First-principles data

formula; symmetry; system; functional; V/N [Å^3/atom]; experiment
monoclinic RhTeS2; C2/m, No. 12; -; PBEsol; 20.6; -
tetragonal HfZrCu2; P4mm, No. 99; -; HSE06; 17.3; -
NbPt3S8; P-3m1; -; r2SCAN+rVV10; 19.6; -
trigonal SrPbCu2As2; P-3m1, No. 164; -; PET-OMat-S (machine-learned potential); 22.3; -
orthorhombic Lu2Ni2Al; Immm, No. 71; -; HSE06; 17.8; -
tetragonal HfO2; P4_2/nmc, No. 137; under 5 GPa; vdW-DF3-opt1; 10.7; HfO2 (P21/c) at ambient pressure: volume = 11.53 Å³/atom (diffraction)
CaSr2Br6; R-3m; -; LDA; 31.9; -
NaIrS2; R-3m; -; SCAN+rVV10; 17.2; -
rhombohedral Al5P3As2; R3m, No. 160; ε_biax = -2.4% in the (0001) plane; r2SCAN; 20.6; -
tetragonal LaAg2HgSi; I4mm, No. 107; -; HISS; 22.1; -
cubic CaCd3; Pm-3m, No. 221; -; HSEsol; 24.1; -
trigonal Ti3SO5; P31m, No. 157; -; rVV10; 14.2; -
rhombohedral TlBiTe2; R3m, No. 160; -; HSE06; 36.0; -
ScAlN2; P3m1; at 5 GPa; LDA; 11.5; -
cubic NbCoPb; F-43m, No. 216; -; r2SCAN; 18.2; -
cubic Sc4NiPt3Sb4; P-43m, No. 215; -; LDA; 19.7; -
cubic Ta3W5; Im-3m, No. 229; -; PBEsol; 16.3; -
Ta4NbW; C2/m; -; PBEsol; 17.2; -
CdHg2Zn2O5; R3m; -; r2SCAN; 14.7; -
rhombohedral BaMgS2O8; R-3, No. 148; ε_biax = -1.2% in the (10-10) plane; SevenNet-0+D3(BJ) (machine-learned potential); 12.6; -
rhombohedral RbYS2; R-3m, No. 166; -; PET-OMAD-S (machine-learned potential); 26.4; volume = 26.95 Å³/atom (302 K, diffraction)
In4Ga2As3Sb3; P3m1; -1% uniaxial strain along [1-100]; PET-OMat-S (machine-learned potential); 31.0; -
tetragonal CsZn4BiAs2; P4/mmm, No. 123; under uniaxial strain of +2% in the [001] direction; PET-OMat-S (machine-learned potential); 26.7; -
cubic MoZn6; Fm-3m, No. 225; -; TM; 15.5; -